Simulation summary

Task: estimate the DFT-r2SCAN result for a sheet of Sn4S5Se3 (+4.8% biaxial strain in its plane) (remark: doubtful).
Answer: electron affinity (EA) 5.36 eV

Task: estimate the DFT-PBEsol result for tetragonal Pb2HfTiO6 (P4/mmm) (remark: doubtful).
Answer: electron band mass 0.74 m_e

Task: estimate the DFT-r2SCAN result for tetragonal BaSrHf2O6 (P4/mmm) (+1% uniaxial strain along [110]).
Answer: cell length a 4.148 Å, c-axis length 8.256 Å, ρ_calc 7.926 g/cm^3, mean distance to the closest neighbouring atom 2.230 Å, minimum distance from Hf to its nearest neighbors 2.037 Å and distance from Hf to its farthest first-shell neighbor 2.091 Å

Task: estimate the DFT-r2SCAN result for wurtzite AlSb (P63mc).
Answer: lowest Γ-point phonon frequency excluding acoustic modes (imaginary reported as negative) 51.36 cm-1 and direction-averaged optical dielectric constant 10.04
Measurements on AlSb (zincblende, F-43m) find an electronic permittivity of 10.24 (from refractive index).

Q: What does optB88-vdW give for orthorhombic TaWMo2S8 (Imm2) (+3.6% biaxial strain in the (010) plane)?
A: The average DOS within approximately ±0.4 eV of the Fermi level is 0.212 states/eV per atom.

Q: What does DFT-PBEsol give for YSc2N3 (P-3m1) (-1.5% biaxial strain in the (0001) plane)?
A: The strain perpendicular to the (0001) plane is 0.716 %.

Task: estimate the DFT-PBE result for kagome LuMn6Sn6.
Answer: average DOS within approximately ±0.4 eV of the Fermi level 0.514 states/eV per atom, spin polarization near EF -19.52 % and largest local magnetic moment (spin contribution) 2.285 μB
In experiments on it, the ordered moment is 2.14 μB (for Mn, 2 K, neutron diffraction).

Task: estimate the SCAN result for cubic CsLiMoS4 (F-43m) (remark: doubtful: it includes the strain energy of another functional's geometry).
Answer: formation energy from the elements -0.94 eV atom⁻¹

Task: estimate the DFT-PBEsol result for tetragonal Sr2PbTiO6 (P4mm) (-0.5% uniaxial strain along [100]).
Answer: volume 14.1 Å3/atom

Task: estimate the TPSS result for CdHg2Zn3O6 (Cm).
Answer: volume 14.5 Å3/atom

Task: estimate the SevenNet-l3i5 (machine-learned potential) result for trigonal GeSi2C2Sn (P3m1).
Answer: formation energy from the elements 0.35 eV atom⁻¹

Task: estimate the DFT-PBE result for tetragonal HfZrO4 (P-4m2) (-1.2% biaxial strain in the (001) plane).
Answer: strain energy 5.955 meV atom⁻¹ and ⟨σ∥⟩ (tension positive) -6.803 GPa

Task: estimate the DFT-r2SCAN result for monoclinic LaLuO3 (C2/m) (+2% uniaxial strain along [100]).
Answer: distance from La to its farthest first-shell neighbor 2.617 Å and mean lateral strain ε_lat -0.665 %

Task: estimate the BLYP result for rhombohedral NaSbTe2 (R-3m).
Answer: theoretical minimum direct band gap 0.989 eV
In the lab, NaSbTe2 (alloy, Fm-3m) shows a band gap of 0.47 eV.

Q: What does DFT-r2SCAN give for hexagonal KSn2AsF2 (P-6m2) (at 2 GPa) (remark: doubtful: so small a gap may close between the k-points)?
A: The theoretical band gap Eg is 0.08 eV.

Q: What does DFT-PBEsol give for orthorhombic VTaO4 (Cmmm) (at 15 GPa)?
A: The average DOS within approximately ±0.2 eV of the Fermi level is 0.549 states/eV per atom, the spin polarization near EF is 85.98 % and the largest local magnetic moment (spin contribution) is 1.580 μB.

Task: estimate the DFT-PBEsol result for trigonal FeCoPt (P3m1) (remark: doubtful).
Answer: average DOS within approximately ±0.2 eV of the Fermi level 1.186 states/eV per atom and spin polarization near EF -65.28 %

Task: estimate the DFT-PBEsol result for orthorhombic TaNb3As2Bi2 (Pmm2).
Answer: distance from Nb to its farthest first-shell neighbor 2.848 Å

Task: estimate the DFT-PBEsol result for wurtzite AlN (P63mc) (-0.5% uniaxial strain along [0001]) (remark: without LO-TO splitting).
Answer: highest phonon wavenumber at q = 0 (without LO–TO splitting) 718 cm-1
As measured, AlN (F-43m) has a highest zone-centre phonon of 646 cm⁻¹ (film, infrared spectroscopic ellipsometry).

Q: What does DFT-PBE give for trigonal Ti2YScO6 (P3m1)?
A: The average DOS within approximately ±0.2 eV of the Fermi level is 0.411 states/eV per atom and the spin polarization near EF is 93.41 %.

Q: What does PW91 give for rhombohedral Mg2GeZn2O5 (R3m) (on the lattice of Mg2CdZn2O5)?
A: The electron band mass is 0.28 m_e.

Q: What does PBE+D3(BJ) give for trigonal AlBAs2 (P-3m1)?
A: The volume is 17.5 Å3/atom.

Task: estimate the DFT-PBEsol result for orthorhombic LiCr3O8 (Pnnm) (+2% uniaxial strain along [001]) (remark: not the ground state).
Answer: largest local magnetic moment (spin contribution) 2.087 μB, strain energy 2.422 meV atom⁻¹ and uniaxial stress σ (positive in tension) 3.398 GPa

Task: estimate the DFT-PBE result for BaCuF4 (Cmc21).
Answer: largest local magnetic moment (spin contribution) 0.724 μB